First-principles data

Task: estimate the PET-MAD-S 1.6 (machine-learned potential) result for ZrBr2 (R-3).
Answer: cell volume per atom 28 Å3/atom

Task: estimate the mBEEF result for CsRb3Pd2H8 (P-4).
Answer: cell volume per atom 23 Å3/atom

Q: What does r2SCAN+D3(BJ) give for Zr4TeSSe6 (Pm)?
A: The cell volume per atom is 26 Å3/atom.

Task: estimate the r2SCAN result for Mo5WTa6 (Immm).
Answer: cell volume per atom 17 Å3/atom

Q: What does PET-OMat-S (machine-learned potential) give for InAl7Ir2Ba2 (P2/m)?
A: The cell volume per atom is 22 Å3/atom.

Q: What does PBEsol give for full-Heusler Ru2TiGe?
A: The cell volume per atom is 14 Å3/atom.

Task: estimate the r2SCAN result for ZnCdMgTe3 (Cm).
Answer: cell volume per atom 32 Å3/atom

Q: What does r2SCAN give for Al4AuCuSc6 (I4/mmm)?
A: The cell volume per atom is 19 Å3/atom.

Task: estimate the r2SCAN result for Ga2Cd2Ag2TeSe5 (P1).
Answer: cell volume per atom 27 Å3/atom

Task: estimate the PBEsol result for Nb2B (Pnnm).
Answer: cell volume per atom 15 Å3/atom

Task: estimate the PBEsol result for Cr2InCl6 (P-31m).
Answer: cell volume per atom 25 Å3/atom

Task: estimate the HSE06 result for Zn4CdTe5 (Cm).
Answer: cell volume per atom 30 Å3/atom

Task: estimate the PBEsol result for Al4Ag (I4/mmm).
Answer: cell volume per atom 16 Å3/atom

Task: estimate the PBEsol result for Bi2BaAs (C2/m).
Answer: cell volume per atom 33 Å3/atom

Task: estimate the r2SCAN result for NbPd7 (I4/mmm).
Answer: cell volume per atom 15 Å3/atom

Task: estimate the PBEsol result for strontium orthosilicate (Sr2SiO4) (Fddd).
Answer: cell volume per atom 15 Å3/atom

Task: estimate the r2SCAN result for Ti3ZrO8 (Pm).
Answer: cell volume per atom 12 Å3/atom

Q: What does MACE-MPA-0 (machine-learned potential) give for Ag8Pd (I4/mmm)?
A: The cell volume per atom is 18 Å3/atom.

Q: What does PET-MAD-S 1.6 (machine-learned potential) give for MnP-type IrSi (Pnma)?
A: The cell volume per atom is 14 Å3/atom.
As measured, it has a volume of 13.99 Å³/atom (diffraction).

Q: What does PBEsol give for Sc3Rh4Zn (R-3m)?
A: The cell volume per atom is 15 Å3/atom.

Task: estimate the PBEsol result for Sc5ZrN6 (C2/m).
Answer: cell volume per atom 11 Å3/atom

Task: estimate the SOGGA11 result for Sn2Zn2As3Sb (P1).
Answer: cell volume per atom 27 Å3/atom

Task: estimate the r2SCAN result for SiGeC2 (P-4m2).
Answer: cell volume per atom 11 Å3/atom

Task: estimate the PET-OMat-S (machine-learned potential) result for Ga4InP3NSb (Cm).
Answer: cell volume per atom 21 Å3/atom